DFT-r2SCAN run on intermetallic Mg3Y3Au2Cu (space group #157), neutral Au-site vacancy, vs. pure elements, 27 atoms/cell finished: energy of formation = 2.66 eV
DFT-HSE06 run on TiMoSeTe3 (space group #156), neutral Te-site vacancy (site 2 of 6), cell size N_atoms = 36 (remark: doubtful: the cell, or its vacuum, may be too small for this result) finished: DOS within ~0.4 eV of E_F = 0.147 states/eV per atom
PET-MAD-S 1.6 (machine-learned potential) run on Zr2BTe (space group #194) finished: lowest zone-centre optic mode frequency (negative when imaginary) = 88.38 cm⁻¹
DFT-r2SCAN run on intermetallic Sc4Pd2AgIn(10-10) (space group #166), 6.8 Å slab finished: E_surf = 1.33 J/m²
DFT-PBEsol run on TaNb2SiC4 (space group #156), neutral Ta-site vacancy, vs. pure elements, 32 atoms/cell finished: energy of formation = 4.24 eV
DFT-r2SCAN run on intermetallic La3CoBi(100) (space group #140), 7.4 Å slab finished: E_surf = 0.72 J/m²
DFT-r2SCAN run on intermetallic Co2PtNi (space group #139), neutral Pt-site vacancy, cell size N_atoms = 36 finished: DOS within ~0.4 eV of E_F = 0.842 states/eV per atom, spin polarisation near the Fermi level = -66.35 %, total spin magnetic moment of the cell = 45.45 μ_B, highest spin moment of any atom = 2.125 μ_B
DFT-r2SCAN run on intermetallic Mn4Co3Ni (space group #139) finished: length of lattice vector a = 4.046 angstrom, c-axis length = 11.45 angstrom, density ρ = 8.069 g/cc, mean nearest-neighbour distance = 2.473 angstrom, closest atom–atom distance = 2.467 angstrom
DFT-r2SCAN run on intermetallic Ti3Mo2Pt (space group #123) finished: enthalpy of formation = -0.44 eV atom⁻¹
DFT-PBEsol run on Hf3Ti2S4Se6, neutral S vacancy (site 2 of 4) in a sheet, 30-atom cell finished: WF = 5.06 eV
r2SCAN+SOC run on intermetallic HfCuZn (space group #187) finished: DOS within ~0.4 eV of E_F = 0.696 states/eV per atom
BLYP run on CsCaCO3F (space group P-62m), Ge substituting for C (site 2 of 2), 1 in 6 finished: calculated width of the largest electronic gap close to E_F = 3.549 eV, calculated energy gap between occupied and unoccupied states = 3.549 eV
r2SCAN+SOC run on Sc6PtSe2 (scandium platinum selenide) (space group #189), neutral Se self-interstitial, vs. pure elements, 27 atoms/cell (remark: doubtful: it includes the strain energy of another functional's geometry) finished: energy of formation = -0.15 eV
DFT-r2SCAN run on MgHgS2 (space group I-42d), Br substituting for S, 1 in 16 finished: length of lattice vector a = 5.830 angstrom, c-axis length = 11.72 angstrom, ⟨d_NN⟩ (dopant site, 4-fold coordination) = 2.880 angstrom, volume change per atom = 2.736 %
DFT (LDA) run on SnGeBi4Te8 (space group #10), 2D form, number of layers: 2 finished: IP = 5.15 eV
DFT-PBEsol run on Cd2ZnSe3 (cadmium zinc selenide) (space group #156), (11-20) face, 4.2 Å slab finished: IP = 5.77 eV
DFT-r2SCAN run on intermetallic Mg8AuAl2 (space group #71), neutral H at an interstitial site, vs. pure elements, 44 atoms/cell finished: energy of formation = 0.08 eV
vdW-DF3-opt2 run on La6Sn2NO (space group #225), Bi at the Sn position, 1 out of 8 finished: DOS within ~0.4 eV of E_F = 0.807 states/eV per atom
DFT-PBEsol run on intermetallic Cu3Ag2Cd (space group #65) finished: enthalpy of formation = 0.08 eV atom⁻¹
DFT-PBEsol run on intermetallic CoPt3 (space group #139) finished: volume = 14.1 Å3/atom; vs observed: CoPt3 (Pm-3m): volume 14.06 Å³/atom (diffraction)
DFT-r2SCAN run on intermetallic Co2In3 (space group #164), neutral Co-site vacancy, cell size N_atoms = 30 (remark: doubtful: the cells may differ in a second way, such as a distortion that only some of them made, so their differences needn't come from the stated change) finished: maximum host-atom displacement = 0.150 angstrom
HSEsol run on CsK2InCl6 (space group R3), neutral In interstitial, 40-atom cell finished: calculated width of the largest electronic gap close to E_F = 1.852 eV, calculated energy gap between occupied and unoccupied states = 1.096 eV, total spin magnetic moment of the cell = 1 μ_B, highest spin moment of any atom = 0.371 μ_B
DFT-PBEsol run on intermetallic Mn2RhGa (space group #216), neutral antisite Ga on the Mn sublattice (next to 4 Mn and 4 Rh), cell size N_atoms = 32 (remark: not the ground state) finished: mean radial displacement of the defect's first coordination shell (positive outward) = -0.040 angstrom, maximum host-atom displacement = 0.066 angstrom
DFT-PBEsol run on Mn3Ge (manganese germanide) (space group #194), Be at the Ge position, 8.33% Be substitution finished: length of lattice vector a = 5.061 angstrom, c-axis length = 4.086 angstrom, ⟨d_NN⟩ (dopant site, 12-fold coordination) = 2.467 angstrom, volume change per atom = -1.364 %
HSE12 run on WMoGe4 (tungsten molybdenum germanide), (110) thin film, ca. 9 Å thick, outermost molybdenum exchanged for tantalum finished: DOS within ~0.2 eV of E_F = 0.439 states/eV per atom
SevenNet-l3i5 (machine-learned potential) run on Rb2LiCdF6 (space group Fm-3m), neutral Rb interstitial, 40-atom cell, from the pure elements finished: energy of formation = -2.49 eV
AM05 run on BaSrSnBiO6 (space group #216) finished: DOS within ~0.4 eV of E_F = 0.107 states/eV per atom
DFT-r2SCAN run on TiGaAl (space group I41/amd), neutral Ti-on-Al antisite, 24-atom cell, from the pure elements finished: energy of formation = 0.68 eV
PET-MAD-S 1.6 (machine-learned potential) run on Y4AsSe3 (space group #221), Cl at the Se position, 1 out of 12 finished: ΔE_sub = 1.15 eV
DFT-PBEsol run on In6HgTe4 (indium mercury telluride) (space group #2) finished: DOS within ~0.4 eV of E_F = 0.356 states/eV per atom, shear modulus (VRH average) = 12.03 GPa, Young's modulus (Voigt–Reuss–Hill average) = 32.47 GPa, Poisson's ratio ν_H in the Hill approximation = 0.349, v_L (polycrystal) = 2.709 km/s, isotropic aggregate V_S = 1.304 km/s
WC run on AuCu (space group Pm-3m) finished: DOS within ~0.2 eV of E_F = 0.306 states/eV per atom, mean carrier speed at the Fermi energy = 10.77 10⁵ m/s
DFT-r2SCAN run on Ti4Hf2Ir4Co2Al3Ga (space group #42) finished: enthalpy of formation = -0.67 eV atom⁻¹